Simulation summary

monoclinic Zr2TiN3 [C2/m, #12]; DFT-PBE; V/N 11 Å3/atom
rhombohedral Mg7SeTe6 [R-3m, #166]; PET-OMAD-S (machine-learned potential); lowest zone-center optical phonon frequency (negative if imaginary) 34.44 cm^-1
rhombohedral Sn5As3 [R3m, #160]; r2SCAN+rVV10; density of states N(E) averaged over approximately EF ± 0.2 eV 0.512 states/eV per atom
monoclinic Zr4RuPt3Si4 [Pm, #6], ε_[010] = +3%, uniaxial; DFT-PBE; ⟨ε⊥⟩ -0.900 %
gamma-TiCu; DFT-r2SCAN (remark: doubtful: it includes the strain energy of another functional's geometry); formation energy per atom -0.1 eV per atom [measured: formation enthalpy -22.25 kJ/mol (calorimetry)]
cubic cobalt sulfoantimonide (CoSbS) [P213, #198], ε_[001] = -0.5%, uniaxial; GLLB-SC; theoretical lowest direct band-gap energy E_dir 0.983 eV [measured: unstrained CoSbS (pararammelsbergite type, Pbca): band gap 0.5 eV (thermal gap, from data above 600 K, resistivity vs temperature)]
monoclinic Sn2Si2Ge3C [Cm, #8], -1.5% (100) biaxial strain; PET-OMat-S (machine-learned potential); total energy per atom referenced to zero strain 4.073 meV/atom; average in-plane normal stress (+ tensile, − compressive) -1.958 GPa
tetragonal Bi2TiAlO6 [P4/mmm, #123]; DFT-PBE; cell parameter a 3.895 Å; length of lattice vector c 7.768 Å; density 8.296 g/cm³; mean NN distance 2.074 Å
rhombohedral LaBi2FeO6 [R3, #146]; SCAN (remark: doubtful: it includes the strain energy of another functional's geometry); formation energy per atom -1.9 eV per atom
trigonal Sr2ZrVS6 [P-3m1, #164]; SevenNet-0 (machine-learned potential); lowest zone-center optical phonon frequency (negative if imaginary) -89.96 cm^-1
monoclinic Mg4CdZnAs4 [Pm, #6], -1.5% (100) biaxial strain; DFT-PBEsol; longest center-to-vertex distance in the Cd coordination polyhedron 3.046 Å; out-of-plane strain normal to (100) 1.192 %
cubic BeLa3PS4 [P-43m, #215], -2% (001) biaxial strain; DFT-PBEsol; total energy per atom referenced to zero strain 6.150 meV/atom; average in-plane normal stress (+ tensile, − compressive) -1.974 GPa
tetragonal BaCaTi2O6 [P4/mmm, #123], ε_[001] = +2%, uniaxial; DFT-PBEsol (remark: doubtful); harmonic average of the effective mass of holes over crystal directions 1.177 mₑ
zinc-blende CuCl [F-43m], started as zinc blende; PET-MAD-S 1.6 (machine-learned potential); V/N 19 Å3/atom [measured: volume 19.90 Å³/atom (diffraction)]
monoclinic WMo2 [C2/m, #12], +2% (001) biaxial strain; DFT-PBE; theoretical electronic band gap 0.0 eV
Sb3InS3Se3 [R3m]; DFT (LDA); formation energy per atom -0.3 eV per atom
trigonal Sb3Ga3N4As2 [P3m1, #156]; PET-MAD-S 1.6 (machine-learned potential); formation energy per atom 0.3 eV per atom
monoclinic manganese dichloride (MnCl2) [C2/m, #12], [010]–[100] shear strain: +1.5%; LDA+U; magnetic moment per atom 0.0 μ_B/atom
orthorhombic ScNbSn2 [Pmn21, #31]; PET-OMat-S (machine-learned potential); bulk modulus K 91 GPa
spinel cadmium thioindate; DFT (LDA); formation energy per atom -0.7 eV per atom
rhombohedral BFO [R3c, #161], -1.5% (0001) biaxial strain; SevenNet-0 (machine-learned potential); V/N 13 Å3/atom [measured: unstrained BiFeO3 (R3c): volume 12.40 Å³/atom (10 K, diffraction)]
trigonal ordered MoS1.5Se0.5 [P3m1, #156], ε_[11-20] = +3.6%, uniaxial; GFN1-xTB (tight binding) (remark: doubtful: it relaxed to a cell whose proportions differ from the given one's by over 8%); V/N 19 Å3/atom
hexagonal ordered W0.75Mo0.25Te2 [P-6m2, #187]; r2SCAN+rVV10; elastic stiffness constant C33 44.05 GPa; elastic stiffness constant C44 18.83 GPa
SnSi2Ge3 [Imm2], -3% uniaxial strain along [010], other dimensions held; SevenNet-l3i5 (machine-learned potential); lowest zone-center optical phonon frequency (negative if imaginary) 72.87 cm^-1